Computed values

At the MACE-MPA-0 (machine-learned potential) level, Mg2PtPd intermetallic (#123) (remark: doubtful: it relaxed to a cell whose proportions differ from the given one's by over 8%) shows a V/N of 15.9 Å3/atom.
According to SevenNet-l3i5 (machine-learned potential), LiLaSe2 (lithium lanthanum selenide) (#166) has a V/N of 26.2 Å3/atom.
At the r2SCAN meta-GGA level, InB2N3 (#156) shows a V/N of 8.8 Å3/atom.
At the TM level, Ca3SeSi3 (#65) shows a V/N of 30.7 Å3/atom.
According to PET-OMAD-S (machine-learned potential), Cu7Si (copper silicide) (#225) (+0.5% [110] uniaxial strain) has a V/N of 11.4 Å3/atom.
According to r2SCAN meta-GGA, Sr2PtPd intermetallic (#225) has a V/N of 24.9 Å3/atom.
According to r2SCAN meta-GGA, VAu intermetallic (#129) has a V/N of 15.5 Å3/atom.
At the r2SCAN meta-GGA level, Sc2CoPd intermetallic (#123) shows a V/N of 16.7 Å3/atom.
At the TM level, Mg3Zr2Ru intermetallic (#123) shows a V/N of 20.4 Å3/atom.
According to MS0, CsLuSe2 (cesium lutetium selenide) (#164) has a V/N of 31.8 Å3/atom.
At the DFT-LDA level, potassium aluminate (KAlO2) (#33) shows a V/N of 14.0 Å3/atom. As measured, KAlO2 (Pbca) has a volume of 14.35 Å³/atom (300 K, diffraction).
At the r²SCAN+SOC level, InGa5B2N8 (#160) shows a V/N of 10.5 Å3/atom.
According to PET-OMat-S (machine-learned potential), LaGe2TaO8 (I-4m2) has a V/N of 13.0 Å3/atom.
At the DFT (PBEsol) level, TiW2MoSi8 (Cmmm) shows a V/N of 13.4 Å3/atom.
According to r²SCAN+D3(BJ), W3MoS4O4 (#6) (-2% [100] uniaxial strain) has a V/N of 14.5 Å3/atom.
At the MS-PBEl level, CaLa2Ir intermetallic (#166) shows a V/N of 38.4 Å3/atom.
According to MACE-MPA-0+D3(BJ) (machine-learned potential), Sc3AsS2Se4 (#8) (+2.25% [010] uniaxial strain) has a V/N of 21.9 Å3/atom.
According to r2SCAN meta-GGA, HfRuRhIn (F-43m) has a V/N of 16.5 Å3/atom.
At the r2SCAN meta-GGA level, Sc3InY2N6 (scandium indium yttrium nitride) (#156) shows a V/N of 12.7 Å3/atom.
According to optB88-vdW, Mo2IrRh intermetallic (#123) has a V/N of 14.9 Å3/atom.
According to BEEF-vdW, CaAgO2 (C2/m) has a V/N of 14.1 Å3/atom.
At the rev-vdW-DF2 level, PtAl4Ga intermetallic (#123) shows a V/N of 17.9 Å3/atom.
At the PET-OMAD-S (machine-learned potential) level, Sr2Ag2PSb (#38) shows a V/N of 25.1 Å3/atom.
At the HSE06 hybrid DFT level, Li2MgGeSe4 (I-4) shows a V/N of 24.4 Å3/atom.
At the r2SCAN meta-GGA level, LaAu4Sb (lanthanum gold antimonide) (#216) shows a V/N of 21.8 Å3/atom.
At the rev-vdW-DF2 level, Sr2Ru2NiIrAs4 (#21) ((010) biaxial strain, ε = -1.2%) shows a V/N of 19.7 Å3/atom.
According to DFT (PBEsol), Ga5Sc3N8 (gallium scandium nitride) (#156) has a V/N of 12.4 Å3/atom.
According to BEEF-vdW, TiCr2Mn intermetallic (#216) has a V/N of 12.3 Å3/atom.
At the r²SCAN+D3(BJ)-ATM level, LaOBr (P4/nmm) (at 1 GPa) shows a V/N of 21.0 Å3/atom. As measured, LaOBr (P4/nmm) at ambient pressure has a volume of 21.07 Å³/atom (diffraction).
According to DFT (PBEsol), ScHf2Zr2 (C2/m) has a V/N of 22.0 Å3/atom.
According to r2SCAN meta-GGA, PbSi3Ge4 (R3m) has a V/N of 23.6 Å3/atom.
At the DFT-LDA level, Ag5Mg (R32) shows a V/N of 16.2 Å3/atom.